Compound & Space group & System & Method & Remark & Result & experiment \\
\hline
TaPO5 & C2/c & at the lattice parameters of VPO5 & LAK & - & electron effective mass 0.94 mₑ & - \\
Al8Se5S3 & Pm & biaxial ε_∥ = +2.4%, (001) plane & PET-OMat-S+D3(BJ) (machine-learned potential) & - & V/N 24.2 A^3/atom & - \\
cadmium chloride & - & freestanding sheet & PBEsol+D3 & - & in-plane ⟨Y_2D⟩ 30.52 N/m & - \\
ilmenite magnesium titanate & - & at 2.5 gigapascals & r²SCAN & doubtful & electron effective mass 3.76 mₑ & - \\
CuRh & P-6m2 & biaxial ε_∥ = -1%, (0001) plane & CHGNet 0.3.0 (machine-learned potential) & - & E_strained − E_unstrained 2.535 meV/atom; half-trace of the in-plane stress tensor (compression negative) -3.046 GPa & - \\
Sn3SiGe4 & P3m1 & -1.5% biaxial strain in the (11-20) plane & r²SCAN & - & V/N 26.4 A^3/atom & - \\
Al3NP2 & I-4m2 & - & PW91 & - & ΔH_f -0.75 eV/atom & - \\
zirconium nitride chloride & R-3m & biaxial ε_∥ = -1.5%, (0001) plane & LDA & - & V/N 16.2 A^3/atom & unstrained ZrNCl (R-3m): volume 17.29 Å³/atom (diffraction) \\
Ge11Sn & Cm & - & r²SCAN & - & mean distance d_avg of the 4 nearest atoms from the Sn site 2.594 Å & - \\
wurtzite cadmium telluride & - & - & MACE-MPA-0 (machine-learned potential) & - & V/N 36.9 A^3/atom & CdTe (F-43m): volume 34.01 Å³/atom (diffraction) \\
Ni3Pt2Co3 & P-4m2 & biaxial ε_∥ = +1%, (001) plane & EAM (force field) & - & E_strained − E_unstrained 1.072 meV/atom; half-trace of the in-plane stress tensor (compression negative) 1.441 GPa & - \\
InAgPdRe & F-43m & - & PBE & - & net magnetization 0.59 μ_B/atom & - \\
Ga4TeSeS2 & P3m1 & biaxial ε_∥ = +1%, (0001) plane & rVV10 & - & length of lattice vector a 3.880 Å; c-axis lattice parameter 15.79 Å; crystal density 4.433 g/cm³; mean nearest-neighbour distance 2.488 Å; shortest S–neighbor distance in the first coordination shell 2.442 Å; longest center-to-vertex distance in the S coordination polyhedron 2.446 Å & - \\
WRbP2F & P4/mmm & - & optB86b-vdW & - & electronic density of states near the Fermi level (within about 0.2 eV) 0.561 states/eV per atom & - \\
FeMnLa2O6 & Fm-3m & - & r²SCAN & - & calculated band gap 0.00 eV & - \\
Ge2SiC & P3m1 & +1.5% biaxial strain in the (0001) plane & PBE & - & length of lattice vector a 3.642 Å; c-axis lattice parameter 6.044 Å; crystal density 4.434 g/cm³; mean nearest-neighbour distance 2.140 Å; shortest Si–neighbor distance in the first coordination shell 2.321 Å; longest center-to-vertex distance in the Si coordination polyhedron 2.432 Å & - \\
AlB2-type niobium diboride & P6/mmm & at 5 gigapascals & PBE & - & ρλ figure of merit for basal-plane transport 6.030 10⁻¹⁶ Ω m²; ρ_0 × λ (∥ c) 5.864 10⁻¹⁶ Ω m² & - \\
CdZrH3 & Cmcm & - & SevenNet-l3i5 (machine-learned potential) & - & bulk modulus B 62 GPa & - \\
Nb2CN & P-3m1 & -1% biaxial strain in the (0001) plane & LAK & - & electronic density of states near the Fermi level (within about 0.2 eV) 0.405 states/eV per atom; E_strained − E_unstrained 4.802 meV/atom; half-trace of the in-plane stress tensor (compression negative) -6.829 GPa & - \\
NiRuBr6 & - & freestanding sheet & PBEsol & doubtful & largest on-site spin moment 0.913 μB & - \\
HfZrSiGe & Pmm2 & - & PBEsol & - & calculated band gap 0.00 eV & - \\
tetragonal FeTe & P4/nmm & - & rVV10 & - & V/N 22.3 A^3/atom & FeTe (P63/mmc): volume 17.67 Å³/atom (diffraction) \\
GaInSb2 & P3m1 & - & PET-OMat-S+D3(BJ) (machine-learned potential) & - & bulk modulus B 44 GPa & - \\
Co10Mn4CrSi5 & R-3m & - & PBE & - & calculated E_g sampled on the k-grid (possibly larger than the full-zone gap, set to 0 when less than 0.1 eV) 0.00 eV & - \\
NbTiSiGe & Pmm2 & biaxial ε_∥ = -2%, (001) plane & r²SCAN & - & calculated band gap 0.00 eV & - \\
CoAgAl2 & P4/mmm & -1.2% biaxial strain in the (001) plane & PBE & - & net magnetization 0.12 μ_B/atom & - \\
NbWMoS6 & Cm & -1% biaxial strain in the (100) plane & PBE+D3(BJ) & - & longest center-to-vertex distance in the W coordination polyhedron 2.409 Å; ε_zz (z normal to the (100) plane) 0.807 % & - \\
TiAl2SrO6 & Imm2 & - & HSE06 & - & calculated direct band gap 3.703 eV & - \\
alpha-LiGaO2 & R-3m & - & PBEsol & - & length of lattice vector a 2.916 Å; c-axis lattice parameter 14.43 Å; crystal density 5.094 g/cm³; mean nearest-neighbour distance 2.038 Å & a = 2.911, c = 14.466 Å (powder); LiGaO2 (orthorhombic, class 2mm, Pna21): density 4.19 g/cm³ \\
Ge3Si2C3 & P3m1 & - & PBE & - & ΔH_f 0.43 eV/atom & - \\
SnGeSSe3 & P3m1 & - & PET-OMat-S+D3(BJ) (machine-learned potential) & without LO-TO splitting & highest phonon wavenumber at q = 0 (without LO–TO splitting) 326 1/cm & - \\
AgNi & Cmmm & - & PBEsol & doubtful & electronic density of states near the Fermi level (within about 0.2 eV) 1.014 states/eV per atom; spin polarisation in the vicinity of the Fermi level -41.79 % & - \\